Simulation summary

Be2HBO3F2 (P1); HSE06 hybrid DFT; volume: 8.0 Å3/atom
Ruddlesden-Popper Fe2Sr3O6; HSE06 hybrid DFT; volume: 13.8 Å3/atom
Mg7Au (Im-3m); r2SCAN meta-GGA; volume: 20.4 Å3/atom
Cu2CaH2 (P6/mmm); r2SCAN meta-GGA; volume: 11.6 Å3/atom
RhOs4Ta4 (P4/mmm); DFT (PBE); volume: 16.0 Å3/atom
NpTc2Al (Fm-3m); r2SCAN meta-GGA; volume: 16.4 Å3/atom
RbNaCO3 (P63/mmc); r2SCAN meta-GGA; volume: 13.9 Å3/atom
MoHfTe2S2 (P3m1); r2SCAN meta-GGA; volume: 25.8 Å3/atom
Al3Ga2ZnBa3 (P-62m); r2SCAN meta-GGA; volume: 30.1 Å3/atom
TaScO4 (Cmmm); r2SCAN meta-GGA; volume: 11.9 Å3/atom
LiZn2InSe4 (P-42m); r2SCAN meta-GGA; volume: 24.2 Å3/atom
Ni3Ti (R-3m); r2SCAN meta-GGA; volume: 11.4 Å3/atom [measured: Ni3Ti (P63/mmc): volume 11.67 Å³/atom (diffraction)]